Simulation summary

An isolated sheet of HfMoSe2Te2 was studied in PBE, where its density of states within about 0.2 eV of the Fermi energy equals 0.676 states/eV per atom and its spin polarization P close to the Fermi level equals -2.34 %. Within HSEsol, KBiHf2O6 (Amm2, No. 38) (at p = 10 GPa) is found to have a theoretical electronic band gap of 5.1 eV. Cs2YAgF6 (Fm-3m, No. 225) (+1.5% (110) biaxial strain) was studied in r²SCAN, where its theoretical electronic band gap equals 3.8 eV. When FeVO4 (P-1) is measured, the formation enthalpy is -277.72 kcal/mol (298 K). Within PBE, FeVO4 (F222, No. 22) is found to have a formation enthalpy of -1.8 eV/atom. Measurements on InN (P63mc) find a volume of 15.39 Å³/atom (diffraction). Within PBEsol, zinc-blende InN is found to have a mean atomic volume of 15 Å3/atom. TaNbC2 (Pmm2, No. 25) (fixed TaNbN2 cell) was studied in PET-OMAD-S (machine-learned potential), where its lowest optical phonon frequency at Γ (imaginary shown as negative) equals 138.1 cm-1. Within HSE06, an isolated sheet of Bi4Sb2Te9 is found to have an ionization potential of 5.4 eV. Within PBE+U, Ni2AsO5 (I41/amd, No. 141) is found to have a maximum atom-resolved spin moment of 1.660 μ_B. Within PBEsol, La2WO6 (I-42m, No. 121) (+2% (001) biaxial strain) is found to have a theoretical electronic band gap of 4.0 eV. PbCaZrSnO6 (F-43m, No. 216) was studied in SevenNet-l3i5 (machine-learned potential), where its formation enthalpy equals -2.2 eV/atom. Within PET-OMat-S (machine-learned potential), Ge3Si5 (Pm, No. 6) (uniaxial strain ε = -1.6% along [100]) is found to have a mean atomic volume of 21 Å3/atom. Within r²SCAN, KYS2 (R-3m, No. 166) is found to have a theoretical minimum direct band gap of 3.465 eV. Within PET-OMat-S (machine-learned potential), NaScN2I2 (P4/mbm, No. 127) is found to have a bulk modulus of 28 GPa. Within PBE, WTi2VO8 (Pmmm, No. 47) (-1.5% axial strain along [100] at fixed cross-section) is found to have an average nearest-neighbor distance of 1.958 Å, a shortest bond length from O to its first coordination sphere of 1.941 Å and a d_max from O to its first coordination shell of 2.023 Å. Li2RhAlO4 (P-3m1) was studied in SCAN, where its mean atomic volume equals 11 Å3/atom. Within LDA, 1T-NbTe2 (P-3m1, No. 164) (+2.25% [1-100]/[0001] shear strain) is found to have a density of states within about 0.2 eV of the Fermi energy of 0.635 states/eV per atom, an average band velocity magnitude at E_F of 4.692 10⁵ m/s, an energy difference ΔE with respect to the unstrained lattice of 0.989 meV per atom and a shearing stress (τ) of 0.577 GPa.